Calculations on vacancy-ordered double perovskite Cs2ZrBr6 with HSE06 hybrid DFT yield a calculated energy gap of 3.86 eV. As measured, Cs2ZrBr6 (Fm-3m) has an optical gap of 3.76 eV (nanostructure, UV-visible absorption onset).
Calculations on Na5Li2Hg in P4/nmm, #129 with r2SCAN meta-GGA yield a hyperbolic bandwidth of 0.00 eV, a C* value in CIELAB colour space of 2, a L* of 95, an a* (CIE 1976 L*a*b*) of 0.00, a colour coordinate b* of 2 and a lowest plasma energy ħω_p over all polarisations of 5.24 eV.
With HSE06, on the structure from r2SCAN, we obtain for tetragonal RbCdF3 an ε∞ (HSE06) of 2.22.
Calculations on laurionite-type Ba(OH)I with G0W0 with spin-orbit coupling yield a calculated energy gap of 6.17 eV.
Calculations on BaAsS3 in P21/c, #14 with r2SCAN meta-GGA yield a V/N of 28.1 Å3/atom.
Calculations on Na2AgBi in P4/mmm, #123 with r2SCAN+rVV10 yield a V/N of 24.6 Å3/atom.
With r2SCAN+rVV10, we obtain for YHCl in P4/nmm, #129 a crystallographic density Dx of 4.12 g/cm³, a decomposition energy (negative if stable) of 220 meV atom⁻¹, an atomization energy per atom of 4.14 eV/atom and an electronic density of states at the Fermi level N(EF) of 0.31 per eV per atom.
Calculations on HfAu3 in Pmmn, #59 with r2SCAN meta-GGA yield a V/N of 18.0 Å3/atom.
With GGA-PBEsol, we obtain for PbCdS2 in R-3m, #166 a total magnetic moment per atom of 0.00 μB per atom.
Calculations on CuCdTeI in P3m1, #156 with r2SCAN with spin-orbit coupling yield a fraction of the CBM spin texture along a single axis (r2SCAN) of 50 %, a r²SCAN spin-splitting energy ΔE at the CBM of 0.000 meV, a r2SCAN spin splitting at the valence band maximum of 1 meV, a r²SCAN valence-band split-off gap Δso of 0.433 eV and a r2SCAN k-linear spin-splitting coefficient at the CBM of 0.24 eV Å.
With r2SCAN meta-GGA, we obtain for YTe7 in Pm-3m, #221 a hyperbolic bandwidth of 0.00 eV and a lowest plasma energy ħω_p over all polarisations of 8.63 eV.
Calculations on OsBe2 in Fd-3m with r2SCAN meta-GGA yield a crystallographic density Dx of 12.06 g/cm³, an atomization energy per atom of 5.53 eV/atom and an electronic density of states at the Fermi level N(EF) of 0.469 per eV per atom.
With GGA-PBEsol, we obtain for LiGe in P4/mmm, #123 a formation energy per atom of -0.30 eV/atom.
Calculations on Mg5Ag3Sb in P63/mcm with r2SCAN meta-GGA yield a solar absorption efficiency of a flat surface of 19 %, a plasmonic quality factor −ε1/ε2 at 300 nm of 2.17, a reflectivity R(λ = 300 nm) of 74 %, a daylight transmittance at a film thickness of 10 nm of 19 %, a polarization contrast in reflectance at 300 nm of 11 points and a plasma frequency anisotropy ωp,mid/ωp,max along the principal axes of 0.69.
With r2SCAN+rVV10, we obtain for Y2C2BrF in C2/m a total magnetic moment per atom of 0.00 μB per atom.
With phonons alone in PBEsol, at 300 K, we obtain for YPd3H in P63/mmc an electron mean free path λ (300 K) of 27.0 nm.
Calculations on PtSnSe in Pca21, #29 with r2SCAN meta-GGA yield an ion-clamped dielectric constant of 20.48, a lowest optical phonon frequency of 82 cm-1, a frequency of the highest optical mode at the Γ point (LO–TO splitting included) of 218 cm-1, a mean Born effective charge Z* of platinum of -2.51 e and a highest principal index of refraction of 4.58.
With r2SCAN+rVV10, we obtain for Cs2MoS4 in Pnma, #62 a maximum Brillouin figure of merit n⁷p²/(ρv) of 1214.3 10⁻⁹ m² s/kg, a dn_avg/dP of 69.85 10⁻³ per GPa, a stress-optical constant C_max of 45.29 per TPa and a highest AO figure of merit for longitudinal acoustic waves of 163.8 10⁻¹⁵ s³/kg.
Calculations on CaSnS2 in I41/amd, #141 with r2SCAN+rVV10 yield a V/N of 23.7 Å3/atom.
With r2SCAN+rVV10, we obtain for Zn2AlPS2 in P3m1 a total magnetic moment per atom of 0.00 μB per atom.
With r2SCAN+rVV10, we obtain for NaAg3Sc4S8 in P-3m1, #164 a formation energy per atom of -1.58 eV/atom.
Calculations on Pb2CdF6 in P-3m1, #164 with r2SCAN meta-GGA yield a V/N of 15.9 Å3/atom.
Calculations on HgVO3 in P21/c, #14 with r2SCAN+rVV10 yield a total magnetic moment per atom of 0.00 μB per atom.
Calculations on Cs3Ta3O6(BO3)2 in P31m, #157 with r2SCAN+rVV10 yield a formation energy per atom of -2.85 eV/atom.
With PBEsol, for the best-conducting or the mean polarisation, we obtain for Sc4Zr4Pt7Cu in P-43m (wavelength: 633, thickness: 10) (remark: above a zero of ε1 at 2.58 eV that is too damped to count) a lowest plasmon energy for the electric field along the most conductive direction or averaged over directions of 12.49 eV.
Calculations on LiHgGaF6 in P-31c, #163 (temperature: 300) with Boltzmann equation in PET-MAD, on a structure that the potential relaxed and DFT didn't yield a proportion of lattice thermal conductivity due to interband phonon tunnelling at 300 K (Boltzmann transport, machine-learned interatomic potential) of 23 %, a MLIP-BTE ratio of four-phonon to total scattering for heat-conducting modes at T = 300 K of 11 % and a phonon mean free path at 50% cumulative lattice thermal conductivity at 300 K (BTE, machine-learning potential) of 10.6 nm.
With r2SCAN meta-GGA, we obtain for delafossite AgFeO2 in R-3m, #166 a m*_DOS,e of 2.19 mₑ, a minimum directional electron effective mass of 0.64 mₑ, a largest principal value of the conduction-band effective mass tensor of 4.87 mₑ, an energy separation to the next conduction band at the CBM of 0.39 eV, a valence-band DOS effective mass of 5.19 mₑ and a hole effective mass in the lightest direction of 1.67 mₑ.
Calculations on NaSb5S8 in P-1, #2 with r2SCAN+rVV10 yield a crystallographic density Dx of 4.13 g/cm³ and an atomization energy per atom of 3.28 eV/atom.
Calculations on Rb2Ti2O5 in C2/m, #12 with HSE06 hybrid DFT (remark: without LO-TO splitting) yield an ω_max(Γ) of 921 cm-1.
Calculations on K4BeSb2 in R-3m, #166 with r2SCAN+rVV10, fully quasi-harmonic yield an orientationally averaged coefficient of linear thermal expansion αL at 300 K from fully quasiharmonic r²SCAN calculations of 27.0 10⁻⁶/K.
Calculations on La2P in R-3m, #166 with r2SCAN+rVV10 yield a crystallographic density Dx of 5.01 g/cm³, a decomposition energy (negative if stable) of 87 meV atom⁻¹, an atomization energy per atom of 5.13 eV/atom and an electronic density of states at the Fermi level N(EF) of 0.60 per eV per atom.
With r2SCAN+rVV10 with independent particles and HSE06's gap, we obtain for K2PtBr4 in P4/mmm, #123 an electronic contribution to the relative permittivity at the independent-particle level of 3.34, an Abbe number of 24.2, a polarization-dependent absorption edge shift of 0.80 eV, a theoretical maximum solar cell efficiency for a film 500 nm thick of 0.4 % and an absorption coefficient at 589 nm of 0.00 per μm.